DFT results

BiAuO2 (space group P63/mmc), (11-20) surface by r²SCAN → E_vac − E_VBM 4.2 eV
C6O3N6 (space group P21), (11-2) surface by r²SCAN+rVV10 → γ_surf 0.2 J/m^2
rhombohedral SiAsTe3 (space group R-3, rhombohedral) by r²SCAN+rVV10 → density ρ 5.43 g/cm^3, E_compound − E_competing phases 2 meV/atom, atomization energy per atom 3.13 eV per atom
tetragonal Cu2SrO4 (space group I41/a, tetragonal) by r²SCAN+rVV10 → shear modulus μ 47 GPa, elastic modulus 127 GPa
CsYCdSe3 (space group Cmcm) by G0W0@r²SCAN (with r²SCAN's spin-orbit coupling added) → calculated E_g^dir (G0W0+SOC) 3.64 eV, calculated minimum direct gap minus fundamental gap from G0W0 with spin-orbit coupling 0.00 eV
tetragonal BeNi2 (space group I4/mmm, tetragonal) by GGA-PBEsol → density ρ 7.62 g/cm^3, E_compound − E_competing phases 4 meV/atom, DOS at the Fermi level 0.60 per eV per atom
monoclinic GeVTe6 (space group C2/m, monoclinic) by r²SCAN → density ρ 5.93 g/cm^3, E_compound − E_competing phases 34 meV/atom, atomization energy per atom 2.96 eV per atom
monoclinic InBiS3 (space group P21/m, monoclinic) by r²SCAN+rVV10 → calculated bandgap energy 1.6 eV [experimental value: InBiS3 (Pnma): band gap = 1.3 eV (film, 500 nm, optical absorption)]
YHfSn (space group P4/nmm) by GGA-PBEsol → average surface energy γ_avg of the Wulff particle 1.19 J/m^2, fractional area of the dominant set of symmetry-equivalent faces on the Wulff polyhedron 39 %, equilibrium crystal shape (ECS) flatness 1.7, crystal elongation from the Wulff construction 1, sphericity of the equilibrium crystal shape 0.88, nanoparticle formation energy (size 5 nm) -0.348 eV per atom
(30-1) monoclinic Zn31CdO16Se16 surface (space group C2, monoclinic) by r²SCAN → γ_surf 0.6 J/m^2
(111) orthorhombic TaB surface (space group Cmcm, orthorhombic) by BEEF-vdW, on RPBE's structures → E_ads(H) from BEEF-vdW -0.44 eV
cubic AlCoSi (space group F-43m, cubic) by r²SCAN → average volume per atom 14 Å³/atom
orthorhombic CdAsP (space group I212121, orthorhombic) by r²SCAN → magnetization M 0.0 μ_B/atom
Ga4SnSb2Se (space group I-42m) by r²SCAN+rVV10 → density ρ 5.43 g/cm^3, E_compound − E_competing phases 46 meV/atom, atomization energy per atom 3.20 eV per atom
tetragonal ZrYSb (space group I4/mmm, tetragonal) by r²SCAN (remark: the magnetic order is undecided) → magnetization M 0.1 μ_B/atom
(10-10) hexagonal Zn3Au surface (space group P63/mmc, hexagonal) by r²SCAN → work function Φ 4.4 eV
V3B2 (space group P4/mbm) by r²SCAN → calculated bandgap energy 0.0 eV [experimental value: band gap = 0 eV (metallic, no gap)]
cubic Hg (space group Pm-3m, cubic) by r²SCAN → calculated bandgap energy 0.0 eV [experimental value: Hg (solid): band gap = 0 eV (a metal, no gap)]
orthorhombic Mo11W12MnO48 (space group Cmmm, orthorhombic) by r²SCAN+U → density ρ 8.02 g/cm^3, E_compound − E_competing phases 11 meV/atom, DOS at the Fermi level 0.05 per eV per atom
monoclinic CrIn2Te4 (space group C2/m, monoclinic) by HSE06+D3 → density ρ 6.02 g/cm^3, E_compound − E_competing phases 46 meV/atom
orthorhombic La3TlO6 (space group Cmc21, orthorhombic) by HSE → calculated smallest direct band-gap energy E_g,dir 3.43 eV, calculated electronic band gap E_g with SOC included 3.30 eV, density ρ 7.19 g/cm^3, E_compound − E_competing phases 3 meV/atom
InSbSe3 (space group R3m), (01-18) surface by r²SCAN+rVV10 → γ_surf 0.4 J/m^2
α-SrCN2 by r²SCAN+rVV10 → shear modulus μ 16 GPa, elastic modulus 44 GPa
(10-12) trigonal Zr3HfN4 surface (space group P-3m1, trigonal) by r²SCAN → work function Φ 3.6 eV